Calculated properties

Compound; Symmetry; Theory; Result; measured
ZrSe3; P21/m; RPBE; average volume per atom 30.5 Å³ per atom; volume = 23.74 Å³/atom (diffraction)
tetragonal SrWO4; -; r2SCAN+D4; ΔEf -2.92 eV atom⁻¹; formation enthalpy = -1621.3 kJ/mol, or -2.8006 eV/atom (298 K)
Th7Rh3; P63mc; r²SCAN; "a-axis lattice constant 10.009 angstrom; lattice parameter c 6.302 angstrom"; a = 10.031, c = 6.287 Å (D102)
Ni2SiO4 spinel; -; HSEsol; "single-crystal elastic constant C33 398 GPa; single-crystal elastic constant C44 111 GPa; single-crystal elastic constant C66 111 GPa"; C44 = 106 GPa (spinel, single crystal, 298 K)